Compound	Symmetry	Case	Functional	Remark	Result	experiment
GaAlO3	R3c	-	DFT (PBE)	-	computed widest gap near the Fermi level 3.974 eV; computed gap between filled and empty levels 3.974 eV	GaAlO3 (alloy, R-3c): band gap = 6.45 eV (film, XPS energy-loss onset)
Hg2ZnSeTe2	I-4m2	-	PET-MAD-S 1.6 (machine-learned potential)	-	elastic constant C44 24.22 GPa; Poisson's ratio (Hill average) 0.334	-
CoCuSi2	Pmn2_1	-	PET-OMat-S (machine-learned potential)	doubtful: it relaxed to a cell whose proportions differ from the given one's by over 8%	shear modulus (Hill average) 38.79 GPa; Young's modulus (Hill average) 106.5 GPa	-
LaY	P63/mmc	(10-10) surface, 6.4 Å film	DFT (PBE)	-	work function 3.1 eV	-